Computed values

We ran GW (G0W0@PBE) on cubic SrTiO3 (space group Pm-3m) (-1% (111) biaxial strain) and found that its calculated band gap is 3.36 eV. Experimentally, unstrained SrTiO3 (Pm-3m) has a band gap of 3.24 eV (powder, diffuse reflectance). We ran AM05 on tetragonal KLaTi2O6 (space group P4/mmm) (remark: doubtful) and found that its effective mass of electrons is 0.60 m_e. We ran PBE on cubic In4As3P (space group P-43m) (uniaxial strain ∥ [001]: +1.5%) and found that its average volume per atom is 28.7 Å³ per atom. When monoclinic AlB7N8 (space group Cm) (under 1 GPa) is calculated with GLLB-SC, the effective mass of electrons is 1.73 m_e. When hexagonal NaNbS2 (space group P63/mmc) (-1.5% (10-10) biaxial strain) is calculated with PET-OMAD-S (machine-learned potential), the average volume per atom is 17.2 Å³ per atom. Experimentally, unstrained NaNbS2 (P63/mmc) has a volume of 17.81 Å³/atom (diffraction). We ran LDA on hexagonal BiNbC2 (space group P63mc) and found that its average volume per atom is 18.6 Å³ per atom. We ran LDA on tetragonal SrPd2Sb2 (space group I4/mmm) (under 8 GPa) and found that its a-axis length is 4.438 Å, its c lattice constant is 10.64 Å, its theoretical density is 8.620 g/cm3, its nearest-neighbor distance averaged over all atoms is 2.739 Å and its average nearest-neighbor distance at the 5-coordinate Sb site is 2.602 Å. As measured, SrPd2Sb2 (high-temperature form, ThCr2Si2 type, I4/mmm) at ambient pressure has a = 4.588, c = 10.737 Å. We ran PBEsol on tetragonal Zr2GeSiS2 (space group P-4m2) (remark: doubtful) and found that its Hill-averaged shear modulus G_H is 93.88 GPa, its modulus of elasticity (Hill average) is 229.1 GPa, its elastic tensor component C11 is 257.2 GPa, its elastic tensor component C12 is 82.82 GPa, its elastic tensor component C13 is 75.06 GPa and its elastic tensor component C33 is 248.8 GPa. When monoclinic ScGa3O6 (space group Cm) ((001) biaxial strain, ε_∥ = +3%, ε_⊥ = 0) is calculated with mBJ (remark: doubtful), the harmonic average of the effective mass of holes over crystal directions is 1.696 m_e. We ran PBE+D3(BJ) on monoclinic Zr2Sn2SSe7 (space group Cm) (-3% (100) biaxial strain) and found that its longest S–neighbour distance in the first coordination sphere is 2.745 Å and its strain perpendicular to the (100) plane is 3.387 %. We ran PW91 on zinc-blende CdTe (space group F-43m) (uniaxial strain ∥ [001]: -0.8%) and found that its lowest Γ-point phonon frequency excluding acoustic modes (imaginary reported as negative) is 142.8 cm⁻¹. When MgCd2ZnSe4 (space group Cm) is calculated with PBEsol, the average volume per atom is 26.1 Å³ per atom. When BC2N (space group Pmm2) (+1.5% uniaxial strain along [010]) is calculated with PBE, the static relative permittivity is 7.3. When monoclinic Cu2Sc2S3Se (space group C2) (constrained to the Cu2Ga2S3Se lattice) is calculated with PBEsol, the calculated minimum direct energy gap is 1.292 eV. We ran PET-MAD-S 1.6 (machine-learned potential) on tetragonal Ag2Ga3Al3 (space group P-4m2) and found that its bulk modulus B is 82 GPa. We ran RPBE on 2H-CuGaO2 (+2% (0001) biaxial strain) and found that its effective mass of electrons is 0.46 m_e. When tetragonal Hf2TiSiO8 (space group I-4m2) is calculated with PBEsol, the theoretical density is 6.762 g/cm3, the nearest-neighbor distance averaged over all atoms is 1.786 Å, the a-axis length is 6.687 Å, the c lattice constant is 6.162 Å and the average nearest-neighbor distance at the 4-coordinate Ti site is 1.789 Å. When hexagonal Cu6Ir3Pt (space group P-6m2) (+2.4% (0001) biaxial strain) is calculated with PET-OMAD-S (machine-learned potential), the elastic strain energy is 19.11 meV/atom and the half-trace of the in-plane stress tensor (compression negative) is 9.243 GPa. We ran PET-OMat-S (machine-learned potential) on reidite (ZrSiO4) and found that its average volume per atom is 10.1 Å³ per atom. When it is measured, the volume is 9.81 Å³/atom (diffraction). We ran PET-OMAD-S (machine-learned potential) on GaAs (space group P63/mmc) and found that its heat of formation is -0.02 eV atom⁻¹. In the lab, GaAs (F-43m) shows a formation enthalpy of -71 kJ/mol (298 K). When Mn3Ga (space group P21/m) is calculated with SevenNet-l3i5 (machine-learned potential) (remark: doubtful), the average volume per atom is 12.0 Å³ per atom. When trigonal SiO2 (space group P3121) (+3.6% (0001) biaxial strain) is calculated with PBE+D3, the elastic strain energy is 9.023 meV/atom and the half-trace of the in-plane stress tensor (compression negative) is 2.972 GPa. We ran PBE+D3(BJ) on hexagonal WNbSe2Te2 (space group P-6m2) and found that its average volume per atom is 22.5 Å³ per atom. We ran PBEsol on hexagonal Co2OS (space group P-6m2) (remark: doubtful) and found that its electronic density of states near the Fermi level (within about 0.2 eV) is 0.616 states/eV per atom. When monoclinic GeSiO4 (space group Cc) (+0.8% (001) biaxial strain) is calculated with PBE0@PBE, the calculated minimum direct energy gap is 6.794 eV. When rock-salt HfN (space group Fm-3m) (-2.4% (001) biaxial strain) is calculated with r²SCAN, the average volume per atom is 11.1 Å³ per atom. Experiment gives unstrained HfN (Fm-3m) a volume of 11.53 Å³/atom (diffraction). We ran mBJ on tetragonal Sc2AsPO8 (space group I-4m2) ((001) biaxial strain, ε_∥ = +1.5%, ε_⊥ = 0) (remark: doubtful: the k-points may have missed a band edge, or a crossing of bands) and found that its effective mass of electrons is 1.05 m_e. When rhombohedral Si7Ge3Sn4 (space group R3m) ((10-10) biaxial strain, ε_∥ = +3%, ε_⊥ = 0) is calculated with PBEsol, the nearest-neighbor distance averaged over all atoms is 2.513 Å, the shortest Ge–neighbor distance in the first coordination shell is 2.448 Å and the longest Ge–neighbour distance in the first coordination sphere is 2.608 Å. When TiCu (space group P-6m2) is calculated with PET-OMat-S (machine-learned potential), the heat of formation is 0.09 eV atom⁻¹. Experiment gives TiCu (P4/nmm) a formation enthalpy of -22.2 kJ/mol (powder, calorimetry). When monoclinic SnCdO2 (space group Cm) (Cm site ordering, fraction of unlike pairs = 33%) is calculated with MACE-MPA-0 (machine-learned potential), the energy relative to the Cm ordering with 100% unlike pairs is 70.32 meV/atom. When a two-dimensional crystal of SnGeO4 (+1.6% uniaxial strain along the shortest lattice vector, other dimensions fixed) is calculated with rSCAN, the VBM depth below vacuum is 8.82 eV. When δ2-MoN is calculated with r²SCAN, the electronic density of states near the Fermi level (within about 0.2 eV) is 0.459 states/eV per atom and the Fermi-surface average of v_F is 7.217 10⁵ m/s.